{"formula": "FeZrF6", "sg": "Fm-3m", "xc": "PET-OMat-S (machine-learned potential)", "V/N [Å³ per atom]": 17.4}
{"formula": "LiH3N3C3Se3Cl", "sg": "R3m", "case": "at 8 GPa", "xc": "B3LYP", "theoretical direct band gap [eV]": 2.336}
{"formula": "GaLiRb₂F₆", "sg": "Fm3̄m", "xc": "PET-MAD-S 1.6 (machine-learned potential)", "V/N [Å³ per atom]": 13.6, "expt.": "GaLiRb2F6 (R-3m): volume = 14.17 Å³/atom (diffraction)"}
{"formula": "V₂GaAlO₈", "sg": "P1̄", "xc": "PET-OMAD-S (machine-learned potential)", "bulk elastic modulus [GPa]": 157}
{"formula": "ScLaOTe₂", "sg": "P4/nmm", "xc": "r2SCAN", "heat of formation [eV per atom]": -2.34}
{"formula": "InAuMn", "sg": "I4mm", "xc": "LDA", "magnetization M [μ_B/atom]": 1.17}
{"formula": "MoNiCuAl", "sg": "P4mm", "xc": "PET-OMat-S (machine-learned potential)", "V/N [Å³ per atom]": 12.9}
{"formula": "Al₂Ga₆Se₅S₃", "sg": "P3m1", "case": "at 4 GPa", "xc": "r2SCAN", "theoretical direct band gap [eV]": 2.044}
{"formula": "UAsTe", "sg": "P4/nmm", "case": "+1.5% biaxial strain in the (001) plane", "xc": "PBEsol", "lowest ω_opt(Γ) (< 0 if imaginary) [cm-1]": 51.68}
{"formula": "Ta2NbC3", "sg": "Cmcm", "xc": "SCAN", "near-Fermi-level density of states (DOS, window half-width ≈ 0.4 eV) [states/eV per atom]": 0.303}
{"formula": "Ru₈Ge", "sg": "I4/mmm", "xc": "PBEsol", "heat of formation [eV per atom]": 0.05}
{"formula": "yttrium tantalate", "sg": "Cmc2₁", "case": "-1.5% uniaxial strain along [001]", "xc": "r2SCAN", "lattice parameter a [Å]": 3.865, "b-axis length [Å]": 15.20, "lattice constant c [Å]": 5.332, "theoretical density [g/cm^3]": 7.078, "average nearest-neighbor distance ⟨dNN⟩ [Å]": 1.997, "smallest first-neighbour distance of tantalum [Å]": 1.879, "expt.": "unstrained YTaO4 (phase not stated): density = 7.5 g/cm³ (Nb-activated phosphor)"}